Computed values

## (100) Cu8GaAl2 surface (space group P-1, triclinic), 3.5 Å slab
GGA-PBEsol results
N(E) within ~0.2 eV of E_F: 0.398 states/eV per atom

## Ca4SmB3O10 (space group Cm, monoclinic)
GGA-PBEsol results
unit cell dimension a: 8.041 angstrom
b-axis length: 16.01 angstrom
c lattice constant: 3.539 angstrom
experiment: a = 8.106, b = 16.038, c = 3.578 Å (295 K, powder XRD, on the paper's own axes)